{"compound": "LiRh3B", "space_group": "Pm-3m", "method": "DFT-r2SCAN", "net magnetic moment μ [μB per atom]": 0.0}
{"compound": "YKFr2Cl6", "space_group": "No. 87", "method": "r2SCAN0", "ΔEf [eV/atom]": -2.5}
{"compound": "CaBa2As2", "space_group": "No. 72", "method": "DFT-PBE", "V/N [Å³/atom]": 36}
{"compound": "NiCr2B2", "space_group": "No. 71", "system": "non-spin-polarized", "method": "DFT-r2SCAN", "ΔEf [eV/atom]": -0.3}
{"compound": "Zr2Cd4O", "space_group": "R-3m", "method": "DFT-r2SCAN", "ΔEf [eV/atom]": -0.8}
{"compound": "InKTe2", "space_group": "No. 140", "method": "r2SCAN+rVV10", "shear elastic modulus [GPa]": 14, "elastic modulus (E) [GPa]": 34.5}
{"compound": "LiAgIn2Se4", "space_group": "I-4", "method": "DFT-r2SCAN", "high-frequency dielectric constant ε∞ (r2SCAN)": 6.43}
{"compound": "NbAl2LaSr2O9", "space_group": "No. 164", "method": "DFT-HSE06", "computed energy gap [eV]": 4.4}
{"compound": "Hf2MoRe3", "space_group": "R-3m", "method": "DFT-r2SCAN", "net magnetic moment μ [μB per atom]": 0.0}
{"compound": "BeCo2Re2Si", "space_group": "No. 63", "method": "DFT-r2SCAN", "ΔEf [eV/atom]": -0.3}
{"compound": "needle-like strontium hafnium selenide", "space_group": "No. 62", "method": "DFT-PBE", "net magnetic moment μ [μB per atom]": 0.0}
{"compound": "SnIrZrLi", "space_group": "No. 216", "system": "temperature: 300, doping: 20", "method": "a constant relaxation time in r2SCAN with spin-orbit coupling", "constant-relaxation-time thermoelectric power for 10²⁰ electrons/cm³ at room temperature [uV/K]": -349, "Seebeck coefficient at room temperature and a hole concentration of 10²⁰ cm⁻³ in the constant relaxation time approximation [uV/K]": 235}
{"compound": "MnO2", "space_group": "Pbcn", "method": "DFT-r2SCAN", "V/N [Å³/atom]": 9, "experiment": "MnO2 (P42/mnm): volume 9.21 Å³/atom (diffraction)"}
{"compound": "ReNbF8", "space_group": "No. 65", "method": "DFT-r2SCAN", "V/N [Å³/atom]": 13}
{"compound": "V2BeO6", "space_group": "No. 15", "method": "PET-MAD corrected by r2SCAN, by heating in classical dynamics", "temperature of the first symmetry change of the time-averaged structure in molecular dynamics with a DFT-corrected potential [K]": 375}
{"compound": "MoFeF6", "space_group": "No. 87", "method": "r2SCAN with spin-orbit coupling in second variation", "μ_orb of the most magnetic atom (r2SCAN) [μ_B]": 0.025}